Within r2SCANh, Ba₇RhTa₁₆O₄₈ (space group C2/m, No. 12) is found to have a maximum on-site magnetic moment of 0.83 μB and a Js of 0.01 T.
Within DFT-r2SCAN, pyrochlore ytterbium titanate is found to have an incompressibility of 203 GPa. Experiment gives Yb2Ti2O7 (Fd-3m) a bulk modulus of 219 GPa (high-pressure X-ray diffraction).
Within DFT-r2SCAN, TcAlSi (space group I4mm, No. 107) is found to have an incompressibility of 206 GPa.
Within DFT-HSE06, hexagonal antiperovskite Ba₃SbN (space group P6₃/mmc, No. 194) is found to have a calculated smallest valence-to-conduction band separation at the same k-point of 1.48 eV.
Within r2SCAN+rVV10, Na2UGeO6 (space group P21/m) is found to have a ρ_calc of 5.14 g cm⁻³, an energy relative to competing phases of 64 meV/atom and a cohesive energy of 5.44 eV atom⁻¹.
Within the study of adsorption in HSE06+D4 (starting from r2SCAN+rVV10's structures), the (0001) surface of MgSb2Te4 (space group R-3m) is found to have an E_ads of CO (HSE06+D4) of -0.10 eV.
Within the study of a defect (r2SCAN, against HSE06's band edges, with one trapped carrier's self-interaction removed), interstitial Mg in Mg2SeS (space group P-4m2) is found to have a ΔEf of the defect at midgap under optimal growth conditions for its formation of 0.21 eV and an energy to form the interstitial from its elemental reservoir at a mid-gap Fermi level of 0.21 eV.
Within DFT-r2SCAN, the (112̄) face of Ba₃MgSi₂O₈ (space group C2/c, No. 15) is found to have a surface energy of 0.92 J/m^2.
Within DFT-r2SCAN, the (130) face of Ti₄N (space group Cmmm, No. 65) is found to have a WF of 3.83 eV.
Within DFT-HSE06, Zr4As3 (space group I-43d) is found to have a calculated E_gap of 0.00 eV.
Within DFT-r2SCAN, CaAl₂ (space group Imma, No. 74) is found to have an average volume per atom of 22.6 Å3/atom. As measured, CaAl2 (Fd-3m) has a volume of 21.49 Å³/atom (diffraction).
The (103) surface of Ag3BiSe4 (space group I-42m) was studied in r2SCAN+rVV10 (remark: perhaps lowered by a distortion), where its surface energy equals 0.33 J/m^2.